wurtzite mercury telluride in P6_3mc, (11-20) plane strained biaxially by -0.75% by PET-MAD-S 1.6+D3(BJ) (machine-learned potential) -> volume per atom 35 A^3/atom; vs lab value: unstrained HgTe (F-43m): volume = 34.01 Å³/atom (diffraction)
Ga3PAs2 in Imm2, +3.38% shear strain between [010] and [100] by DFT (PBEsol) -> theoretical minimum direct band gap 0.766 eV
zircon-type ZrSiO4, uniaxially strained by -4.5% along [110] by r2SCAN meta-GGA -> theoretical minimum direct band gap 5.438 eV
HfKAsCl2 in P-6m2 by DFT (PBE) -> volume per atom 31 A^3/atom
C54 titanium disilicide, at a pressure of 5 GPa by r2SCAN meta-GGA -> density of states within about 0.2 eV of the Fermi energy 0.333 states/eV per atom
hafnium diselenide, ultrathin sheet by RPBE -> theoretical minimum direct band gap 1.567 eV
PbSi4 (lead silicide) in I-4m2 by DFT (PBEsol) -> volumetric mass density 4.566 g/cm3, average nearest-neighbour interatomic distance 2.429 angstrom, a 4.014 angstrom, lattice parameter c 28.85 angstrom, ⟨d⟩ from the Si site to its 4 NNs 2.442 angstrom
CdZn2In2O6 (cadmium zinc indium oxide) in R3m, +1.6% (11-20) biaxial strain, out-of-plane dimension fixed by DFT (PBEsol) -> theoretical band-gap energy 0.3 eV
full-Heusler Co2MnGe by DFT (PBE) -> ΔHf -0.3 eV atom⁻¹; vs lab value: formation enthalpy = -126.4 kJ/mol (powder, 298 K, high-temperature direct synthesis calorimetry)
Ga4PAs2Sb in Pm by PET-MAD-S 1.6 (machine-learned potential) -> bulk modulus 62 GPa
Ba2FeMoSe6 (barium iron molybdenum selenide) in I4/m, at a pressure of 1.5 GPa by DFT (PBEsol) (remark: doubtful) -> change in cell volume -2.752 %
V2Ti3CN4 in R-3m by DFT (PBEsol) -> theoretical band-gap energy 0.0 eV
Ge2Si5C5 in Cm by DFT (PBE) -> ΔHf 0.6 eV atom⁻¹
ZrNbCN in P4/mmm, P4/mmm order with 33% unlike pairs by DFT (PBE) -> density of states within about 0.4 eV of the Fermi energy 0.382 states/eV per atom, energy difference ΔE with respect to the P4mm arrangement having 17% dissimilar-atom pairs -11.16 meV atom⁻¹
PdBi intermetallic in Fm-3m by DFT (PBEsol) -> density of states within about 0.2 eV of the Fermi energy 0.506 states/eV per atom, Fermi-surface average of vF 10.67 10⁵ m/s
yttrium tantalate in P-4m2 by HSE06@PBE -> theoretical band-gap energy 4.4 eV; vs lab value: YTaO4 (phase not stated): optical gap = 5.0 eV (luminescence excitation spectrum)
ordered Hf0.5Ti0.5O2 in Pmmm, uniaxial strain ∥ [100]: -3.6%, transverse dimensions constant by CHGNet 0.3.0 (machine-learned potential) -> energy relative to the unstrained structure 20.91 meV atom⁻¹, uniaxial tensile stress (negative in compression) -16.17 GPa
PbCsI2Br perovskite in P4/mmm by RPBE -> theoretical band-gap energy 1.4 eV
SmO (samarium oxide) in F-43m, at a pressure of 12 GPa by r2SCAN meta-GGA -> density of states within about 0.2 eV of the Fermi energy 2.400 states/eV per atom, Fermi-surface average of vF 0.511 10⁵ m/s, spin polarisation in the vicinity of the Fermi level 98.95 %, max. atomic spin moment ms 5.382 μ_B
TiTaNbN3 (titanium tantalum niobium nitride) in P3m1 by PET-OMat-S (machine-learned potential) -> single-crystal elastic constant C44 159.3 GPa, Poisson's ratio from the Hill-averaged bulk and shear moduli 0.334, longitudinal wave velocity of the polycrystalline aggregate 6.639 km/s, transverse wave speed cT in a polycrystalline solid 3.317 km/s, elastic-constant Debye temperature TD 506.0 K; vs lab value: TiTaNbN3 (alloy, Fm-3m): Debye temperature = 673 K (calorimetric, T^3 term of low-temperature heat capacity)
ordered ZnSe0.5Te0.5 in P3m1 by DFT (PBEsol) -> volume per atom 25 A^3/atom
Cu2NiSn intermetallic in Amm2, uniaxially strained by +1.2% along [010] by DFT (PBEsol) -> density of states within about 0.2 eV of the Fermi energy 0.446 states/eV per atom, energy relative to the unstrained structure 0.654 meV atom⁻¹, uniaxial tensile stress (negative in compression) 1.271 GPa
AlIn2P2As in P3m1, at a pressure of 1 GPa by DFT (PBE) -> change in cell volume -1.547 %
ruthenium aluminide in P-6m2, at the lattice parameters of RuIr by DFT (PBEsol) -> lowest optical-branch frequency at the BZ center (negative for an imaginary mode) 174.8 cm^-1